DFT results

1. Rb₃K₃Hg₃Te₂Se (Imm2), pressure: 1 GPa: M08-HX calculated band-gap energy 4.46 eV
2. SnSi₃Ge₆ (Cm), pressure: 4 GPa: PBEsol calculated band-gap energy 0.23 eV
3. Pb₄SnSTe₄ (R3̄m): HSE06 calculated band-gap energy 0.64 eV
4. MgAg₂SnSe₄ (magnesium silver tin selenide) (I4̄2m): HSEsol calculated band-gap energy 0.99 eV
5. CsYIn2I4Br2 (P1), -1% uniaxial strain along [001]: HSE06 calculated band-gap energy 3.00 eV
6. Pt₅Se₆Te₄ (P3m1), +1.5% strain applied along the [112̄0] axis: vdW-DF3-opt2 calculated band-gap energy 0.00 eV
7. TiSnPt3Se10 (P3m1), at 1.5 GPa: HSE06+D3(BJ) calculated band-gap energy 0.00 eV
8. intermetallic MoCo (P4/mmm): PBEsol calculated band-gap energy 0.00 eV
9. h-WO₃ (P6/mmm): PBEsol calculated band-gap energy 0.61 eV; vs experimental value: WO3 (hexagonal, P6/mmm): band gap = 2.74 eV (nanostructure, UV-vis diffuse reflectance)
10. AuAlS₂ (gold aluminum sulfide) (P6₃/mmc): evGW@r2SCAN calculated band-gap energy 2.80 eV
11. intermetallic Zr₄Pd₄LiAg₃ (Imm2): r2SCAN+SOC calculated band-gap energy 0.00 eV
12. Mg5CdTe3Se3 (Pmm2): HSE06 calculated band-gap energy 0.46 eV
13. GaAl3As3Sb (P3m1), -2.4% biaxial strain in the (0001) plane: B1WC calculated band-gap energy 1.06 eV
14. Ba₂MgSe₂I₂ (I4/mmm), at the lattice parameters of Ba₂MgS₂I₂: LAK calculated band-gap energy 2.13 eV
15. MgCd2HgTe4 (P-42m), at 4 GPa: HISS calculated band-gap energy 2.04 eV
16. ScZnPO (P4/nmm), at the lattice parameters of YZnPO: r2SCAN0 calculated band-gap energy 2.14 eV